r2SCAN meta-GGA predicts that Sr2V2O7 (P-1) has a computed band gap of 3.21 eV.

Experimentally, LuNi2B2C (I4/mmm) has a band gap of 0 eV (a metal, no gap). r2SCAN meta-GGA gives LuNi2B2C (I4/mmm) a computed band gap of 0.00 eV.

As measured, TlI (Cmcm) has a band gap of 2.8 eV. r2SCAN+rVV10 gives CsCl-type TlI (Pm-3m) a computed band gap of 1.88 eV.

r2SCAN meta-GGA gives orthorhombic Na3NiH5 (Cmcm) a computed band gap of 0.58 eV.

r2SCAN meta-GGA gives monoclinic Na2UTe2O10 (C2/m) a computed band gap of 2.41 eV.

r2SCAN+rVV10 gives monoclinic ordered Mg0.5Cd0.5Te (Pm) a computed band gap of 1.72 eV.

r2SCAN+rVV10 predicts that trigonal ordered MgTe0.5S0.5 (P3m1) has a computed band gap of 2.10 eV.

As measured, BaIBr (Pnma) has a band gap of 5.58 eV (measured exciton peak). r2SCAN+rVV10 predicts that orthorhombic BaIBr (Pnma) has a computed band gap of 3.87 eV.

r2SCAN+rVV10 gives BaCl2 (P-62m) a computed band gap of 5.00 eV.

r2SCAN meta-GGA gives monoclinic RbTa(PO4)2 (C2/m) a computed band gap of 3.95 eV.

r2SCAN+rVV10 predicts that triclinic HgVO3 (P-1) has a computed band gap of 2.06 eV.

When CuIn0.5Ga0.5Te2 (alloy, I-42d) is measured, the band gap is 1.27 eV (film, optical absorption). r2SCAN+rVV10 predicts that tetragonal ordered CuIn0.5Ga0.5Te2 (I-4) has a computed band gap of 0.64 eV.

r2SCAN meta-GGA predicts that Ni3In2Se2 (R-3m) has a computed band gap of 0.00 eV.

r2SCAN+rVV10 predicts that monoclinic MnCr2Se6 (C2/m) has a computed band gap of 0.00 eV.

r2SCAN meta-GGA gives YbZnIn (P63/mmc) a computed band gap of 0.00 eV.

r2SCAN meta-GGA predicts that monoclinic Ag3SiF7 (Cm) has a computed band gap of 1.68 eV.

r2SCAN meta-GGA predicts that IrPSe (Pca21) has a computed band gap of 1.57 eV.

In experiments on SbTeI (phase not stated), the optical gap is 1.28 eV (in the basal plane, E perpendicular to c). r2SCAN+rVV10 predicts that monoclinic SbTeI (C2/m) has a computed band gap of 0.92 eV.

r2SCAN+rVV10 gives trigonal ordered CdSe0.8S0.2 (P3m1) a computed band gap of 1.07 eV.

r2SCAN meta-GGA gives monoclinic ordered Sr0.5Ca0.5O2 (C2/m) a computed band gap of 2.93 eV.

r2SCAN meta-GGA predicts that AgZnPO4 (P21/c) has a computed band gap of 2.26 eV.

r2SCAN+U predicts that MnGa4O8 (C2/m) has a computed band gap of 2.03 eV.

r2SCAN+U gives monoclinic MgV3O8 (Cm) a computed band gap of 0.54 eV.

r2SCAN+rVV10 gives tetragonal MnInAlTe4 (I-4) a computed band gap of 1.40 eV.